DFT results

compound & symmetry & case & functional & remark & result & measured \\
\hline
hafnium sulfide HfS$_{2}$ & Pca2$_{1}$ & - & r2SCAN & - & atomic volume 19.6 A^3/atom & - \\
GaSF & P3m1 & - & AK13 & doubtful & hole effective mass m$_{h}$* harmonically averaged over directions 2.543 mₑ & - \\
Pt-Ni-Cu compound Pt$_{4}$NiCu$_{3}$ & P4/mmm & -1.5% uniaxial strain along [100] & r2SCAN & - & magnetization M 0.23 μB/atom & - \\
Ni3Sn & Fm-3m & - & PET-OMat-S (machine-learned potential) & - & atomic volume 13.0 A^3/atom & volume = 13.37 Å³/atom (diffraction) \\
Ga$_{5}$AlB$_{2}$N$_{8}$ & P3m1 & at 6 GPa & HSE06 & - & atomic volume 9.6 A^3/atom & - \\
4H-SnS$_{2}$ & - & - & r2SCAN+D3(BJ) & - & median optical transition energy 5.867 eV & - \\
TlInMnSnI$_{6}$ & R3 & - & PBEsol & - & atomic volume 38.7 A^3/atom & - \\
Fe-Au compound FeAu & Pm-3m & - & PBEsol & not the ground state; doubtful & average v$_{F}$ 2.680 10⁵ m/s & - \\